DFT results

AlZnAsS (space group R3m) by r2SCAN+rVV10 -> theoretical energy gap 1.80 eV
In2Te2Se (space group Cc) by HSE06 -> theoretical energy gap 1.68 eV
Mn4CaO8 (space group P21/c) by HSE06 -> theoretical energy gap 2.56 eV
SnHf3O8 (space group I-42m) by r2SCAN -> theoretical energy gap 4.45 eV
CdNa2S2 (space group Ibam) by DD-RSH-CAM with spin-orbit coupling -> theoretical energy gap 3.66 eV
Bi2Ge2S5 (space group P-3m1) by vdW-DF-cx -> theoretical energy gap 0.50 eV
ZnBa2Sb2 (space group Ibam) by G0W0 with spin-orbit coupling -> theoretical energy gap 0.78 eV
Sc3SiTe2 (space group C2/m) by HSE06 -> theoretical energy gap 0.00 eV
ordered Mg0.5Zn0.5S (space group Pna21) by G0W0 with spin-orbit coupling -> theoretical energy gap 4.62 eV
Bi8MnAl7B16O48 (space group C2) by HSE06 -> theoretical energy gap 3.82 eV
CaHf3N4 (space group P63/mmc) by HSE06 -> theoretical energy gap 0.00 eV
Bi2Ge3Te6 (space group R3m) by HSE06 -> theoretical energy gap 0.00 eV [measured: Bi2Ge3Te6 (R-3m): band gap 0.24 eV (0 K, intrinsic conductivity against temperature)]
Mg3TeSe2 (space group Cc) by DD-RSH-CAM with spin-orbit coupling -> theoretical energy gap 3.89 eV
orthorhombic TiY2O5 (space group Pnma) by HSE06 -> theoretical energy gap 5.20 eV
BaBe(AsO4)F (space group Cc) by HSE06 -> theoretical energy gap 6.69 eV
Sc2YN3 (space group C2/m) by HSE06 -> theoretical energy gap 0.97 eV
ZrSnSe4 (space group Imm2) by r2SCAN -> theoretical energy gap 0.79 eV
Al2TeSe2 (space group Cc) by G0W0 with spin-orbit coupling -> theoretical energy gap 2.40 eV
AlNb5 (space group Cmmm) by r2SCAN+rVV10 -> theoretical energy gap 0.00 eV
HgSn7S8C8N8F8 (space group Cm) by HSE06+D3 -> theoretical energy gap 2.55 eV
Ir3Co2 (space group R-3m) by r2SCAN -> theoretical energy gap 0.00 eV
Li6Nb2O7 (space group P-1) by HSE06 -> theoretical energy gap 1.29 eV
indium niobate (space group C2/m) by HSE06 -> theoretical energy gap 5.06 eV
Ti5In2 (space group P21/m) by r2SCAN -> theoretical energy gap 0.00 eV
La2MgHfO6 (space group P21/c) by HSE06 -> theoretical energy gap 6.19 eV
Zn11SnW12O48 (space group C2) by G0W0 with spin-orbit coupling -> theoretical energy gap 2.12 eV
ordered Hg0.2Cd0.8Se (space group R3m) by HSE06+D3 -> theoretical energy gap 1.02 eV
cesium aluminate (space group Fd-3m) by DD-r2SCANH with spin-orbit coupling -> theoretical energy gap 8.12 eV
Cd5SeS4 (space group R3m) by HSE06 -> theoretical energy gap 1.68 eV
ZrLu2O5 (space group Cmcm) by G0W0 with spin-orbit coupling -> theoretical energy gap 6.10 eV
Cs2BaNb2O7 (space group Fmm2) by r2SCAN -> theoretical energy gap 2.65 eV
calcium orthotellurate (space group P21/c) by HSE06+D3 -> theoretical energy gap 5.80 eV